Computed values

PBEsol ΔSCF, scaled to measurement predicts that CaLaAl3S7 [P21] has an estimated lowest 4f→5d absorption energy of Ce³⁺ of 3.14 eV.
r2SCAN+U gives ZnFe7Si4O16 [No. 31] a density of 4.45 g cm⁻³ and an E_compound − E_competing phases of 10 meV atom⁻¹.
r2SCAN gives ordered In0.25Al0.75P [No. 26] a magnetic moment of 0.0 μ_B/atom.
r2SCAN predicts that BaThAlP3 [No. 62] (elements: metals) has a minimum site-exchange energy of two unlike atoms of 1.54 eV.
HSE06 predicts that Bi12NiGa11O48 [No. 65] has a cell volume per atom of 12 Å³ per atom.
HSEsol gives Be11NiSe12 [No. 43] a cell volume per atom of 15 Å³ per atom.
an estimate of Ce³⁺'s light (PBEsol ΔSCF and a learned potential's force constants, scaled to measurement) predicts that Ca2ZrO4 [No. 55] has an estimated Ce³⁺ 5d→4f emission energy of 2.51 eV.
r2SCAN predicts that a neutral Si vacancy defect in Si39C41 [No. 5] (Si-rich) has an E_form of 4.8 eV.